rhombohedral In3 Se8 Ti1 Zr3 (R-3m, no. 166), neutral Ne at an interstitial site (Ne_{i}), 30 atoms per supercell, pure elements as reference by DFT-r2SCAN → formation enthalpy 0.0 eV
rhombohedral ordered SrIn1.5Ga0.5O4 (R-3m, no. 166) by DFT-HSE06 → incompressibility 134 GPa
cubic Li3 Mg1 (Pm-3m, no. 221), Pb incorporated on the Li sublattice (Pb_{Li}), substituted fraction x = 1/24 by N12 → average DOS within approximately ±0.4 eV of the Fermi level 0.447 states/eV per atom
tetragonal Ba2 Ir1 Rh3 Sn4 (P-4m2, no. 115), neutral Rh vacancy defect (Vac_{Rh}) (4-fold site), 30-atom supercell by GAM → average DOS within approximately ±0.4 eV of the Fermi level 0.628 states/eV per atom
orthorhombic In1 Pd2 Rh1 Sn2 Y3(110) slab (Amm2, no. 38), 3.6 Å thick film by r²SCAN+SOC → work function Φ 3.3 eV
monoclinic Cd1 Ga4 P4 S1 (Cm, no. 8), Hg incorporated on the Ga sublattice (Hg_{Ga}) (site 2 of 4), substituted fraction x = 1/12 by DFT-HSE06 → calculated largest eigenvalue gap in the neighborhood of the Fermi level 1.716 eV, calculated HOMO-LUMO gap 0.000 eV
rhombohedral N3 Ta1 V2 (R32, no. 155) by RPA@r²SCAN → E_mix (ref. TaN and VN, both P-6m2) 8.890 meV per atom
orthorhombic Ge6 Mo1 Ti2 (C222, no. 21), Ta incorporated on the Ti sublattice (Ta_{Ti}), substituted fraction x = 1/8 by DFT-r2SCAN → average DOS within approximately ±0.4 eV of the Fermi level 0.340 states/eV per atom
tetragonal Ag3 Pd1 Sc4 (P4/mmm, no. 123) by MS-B86bl → average DOS within approximately ±0.4 eV of the Fermi level 0.768 states/eV per atom
rhombohedral ordered Sc0.25In0.5Al0.25N (R-3m, no. 166), neutral N vacancy defect (Vac_{N}) (next to 3 In and 3 Sc), 32-atom supercell by DFT-r2SCAN → avg. 1NN radial relaxation around the defect (+ outward, − inward) -0.003 Å, largest displacement of a host atom 0.057 Å
monoclinic B4 Ir3 Rh3 Sc2 (P2/m, no. 10), Fe incorporated on the Ir sublattice (Fe_{Ir}) (site 1 of 2), substituted fraction x = 1/6 by BEEF-vdW → average DOS within approximately ±0.4 eV of the Fermi level 0.427 states/eV per atom
tetragonal Bi2 O1 S2 (P4/nmm, no. 129), C incorporated on the S sublattice (C_{S}) (4-fold site), doped with 25% carbon by rVV10 → lattice parameter a 3.961 Å, lattice parameter c 13.92 Å, ΔV/V (per-atom volumes) -4.175 %
cubic Pt1 S1 Sb1 (P2_13, no. 198) by DFT-r2SCAN → lattice parameter a 6.242 Å [observed: a = 6.174 Å (ullmannite-type cubic, 300 K, powder X-ray diffraction)]
triclinic Al1 Ga1 Se1 Te3 Zn1 (P1, no. 1) by DFT-r2SCAN → Hill-averaged shear modulus GH 22.94 GPa, VRH-averaged elastic modulus E 57.02 GPa, highest Γ-point phonon frequency of the simulation cell 337.9 1/cm, E_mix (ref. ZnAl2SeTe3 and ZnGa2SeTe3, both P1) 0.706 meV per atom, Hill-averaged Poisson ratio 0.243, vL (polycrystal) 3.645 km s⁻¹
orthorhombic As1 Li2 Na1 O4(110) slab (Pmn2_1, no. 31), 8.4 Å thick film by DFT-r2SCAN → surface formation energy 0.5 J/m²
rhombohedral ordered MgSe0.5Te0.5 (R-3m, no. 166), neutral Se vacancy defect (Vac_{Se}), 52-atom supercell by PBEsol+D3 → calculated largest eigenvalue gap in the neighborhood of the Fermi level 0.473 eV, calculated HOMO-LUMO gap 0.473 eV